Calculated properties

According to r2SCANh, Sn3W2O9 (C2, no. 5) has a theoretical minimum direct band gap of 3.13 eV, a bandgap calculated with spin–orbit coupling (SOC) of 2.85 eV, a D_calc of 7.16 g/cm3 and a ΔE vs. competing phases of 113 meV per atom.
At the hybrid DFT (HSE06) level, dolomite-type BaTi(BO3)2 (R-3, no. 148) shows a theoretical minimum direct band gap of 4.24 eV.
According to r2SCAN+U, Na2PbNiO4 (C2/m, no. 12) has a theoretical minimum direct band gap of 1.29 eV.
According to hybrid DFT (HSE06), DyCu2BS4 (P3121) (remark: 4f levels left out) has a theoretical minimum direct band gap of 2.01 eV.
At the r2SCAN+U level, SmMoO3 (Pnma, no. 62) (remark: 4f levels left out) shows a theoretical minimum direct band gap of 3.04 eV.
At the hybrid DFT (HSE06) level, Ag2CdP8 (P2_1/c, no. 14) shows a theoretical minimum direct band gap of 1.41 eV.
At the hybrid DFT (HSE06) level, MgHfS3 (R-3, no. 148) shows a theoretical minimum direct band gap of 3.10 eV.
At the hybrid DFT (HSE06) level, Yb2OsH6 (Fm-3m, no. 225) shows a theoretical minimum direct band gap of 1.96 eV.
At the HSE06+D3 level, Ga2TeS4 (I4/m, no. 87) shows a theoretical minimum direct band gap of 3.03 eV, a bandgap calculated with spin–orbit coupling (SOC) of 2.63 eV, a D_calc of 4.29 g/cm3 and a ΔE vs. competing phases of 17 meV per atom.
At the hybrid DFT (HSE06) level, MnRh2O4 (Fd-3m, no. 227) shows a theoretical minimum direct band gap of 2.76 eV, a D_calc of 6.79 g/cm3 and a ΔE vs. competing phases of -62 meV per atom.
At the hybrid DFT (HSE06) level, SnGeSi2 (I-42d, no. 122) shows a theoretical minimum direct band gap of 1.21 eV.
Measurements on GaSe (P-6m2) find a smallest direct gap of 2.13 eV (10 K, quoted from Cingolani 1988). Measurements on GaSe (hexagonal, layered) find a density of 5.03 g/cm³. Measurements on GaSe (phase not stated) find a band gap of 2.05 eV (298 K). At the HSE06+D3 level, GaSe (I4/mcm, no. 140) shows a theoretical minimum direct band gap of 0.50 eV, a bandgap calculated with spin–orbit coupling (SOC) of 0.50 eV, a D_calc of 5.28 g/cm3 and a ΔE vs. competing phases of 141 meV per atom.
At the r2SCAN+rVV10 level, Ba3Bi2O (Pbam, no. 55) shows a theoretical minimum direct band gap of 0.48 eV.
At the hybrid DFT (HSE06) level, AgCoPtO4 (Imma, no. 74) shows a theoretical minimum direct band gap of 2.55 eV.
According to hybrid DFT (HSE06), Zn2Be3Si5N10 (Pc, no. 7) has a theoretical minimum direct band gap of 5.79 eV, a D_calc of 4.01 g/cm3 and a ΔE vs. competing phases of 29 meV per atom.
According to hybrid DFT (HSE06), ZnGeSe3 (I-42d, no. 122) has a theoretical minimum direct band gap of 1.81 eV.